Calculated properties

In3SnBi (space group P-1, No. 2), Pb_Sn defect, substitution level 1/6 by vdW-DF2 -> electronic density of states near the Fermi level (within about 0.4 eV) 0.443 states/eV per atom
AgZn2AlSe4 (space group I-42m, No. 121), (100) surface, thickness t = 14.4 Å by TM (remark: doubtful: it includes the strain energy of another functional's geometry) -> surface formation energy 0.66 J m-2
RhPt2Bi4, (001) film, about 12 Å thick (on the ordered crystal's own axes), with Sb for the outermost Bi by r²SCAN -> electronic density of states near the Fermi level (within about 0.2 eV) 0.536 states/eV per atom
Hf4C2AsSe (space group P-6m2), (11-20) surface, 8.5 Å film by v2-sregTM -> work function Φ 3.85 eV
Ba2Ga3Si (space group Fmmm, No. 69), Ge_Si defect, substitution level 1/4 by r2SCAN+SOC -> electronic density of states near the Fermi level (within about 0.4 eV) 0.415 states/eV per atom
Y3Ir2Pd (space group Cmmm, No. 65), neutral V_Ir defect, 24-atom host supercell, chemical potentials taken from the elemental phases by optB88-vdW (remark: doubtful: it includes the strain energy of another functional's geometry) -> E_form 1.60 eV
Fe-langasite Sr3Fe3Si2SbO14 by GGA-PBEsol (remark: not the ground state) -> max. atomic spin moment m_s 3.726 μ_B; vs experiment: ordered moment 4.31 μB (for Fe, 1.8 K, neutron powder diffraction)
CaIn2Ir4Sn4, slab cut parallel to the (001) plane, ~14 Å thick, indexed on the ordered crystal's axes, outermost Sn replaced by Ga by GGA-PBEsol -> electronic density of states near the Fermi level (within about 0.2 eV) 0.384 states/eV per atom
Li2OsCl6 (space group R-3, No. 148), Zn_Li defect, substitution level 1/8 by r2SCAN+rVV10 -> cell parameter a 6.167 Å, length of lattice vector c 17.11 Å, mean dopant–neighbour distance over the 6 closest atoms 2.462 Å, change in cell volume per atom 0.553 %
Ag3InSn2 (space group Cmcm, No. 63), (010) surface, thickness t = 4.3 Å by LDA -> electronic density of states near the Fermi level (within about 0.2 eV) 0.480 states/eV per atom
perovskite caesium calcium hydride (space group Pm-3m, No. 221) by GGA-PBEsol -> electron effective mass m* 0.44 m_e
ordered GaSe0.5S0.5 (space group Pm, No. 6), ultrathin sheet, layer count 2 by HSE12s -> theoretical electronic band gap 2.60 eV
Ra2IrNiO6 (space group Fm-3m, No. 225), Cu_Ni defect, substitution level 1/4 by r²SCAN (remark: doubtful: the cell's symmetry or starting geometry may have kept it from a lower structure) -> substitutional energy 1.25 eV
RhCu3 (space group I4/mmm, No. 139), Li_Cu defect (site 1 of 2), substitution level 1/24 by PET-OMat-S (machine-learned potential) -> substitutional energy -0.35 eV
Zr3S2Se4 (space group C2/m, No. 12), ultrathin sheet, thickness 1 layer by HSE06+D3(BJ) -> ionisation energy 6.34 eV
Hf9In2Al (space group P4/mmm), neutral H interstitial, 24-atom cell by HSE -> electronic density of states near the Fermi level (within about 0.4 eV) 0.589 states/eV per atom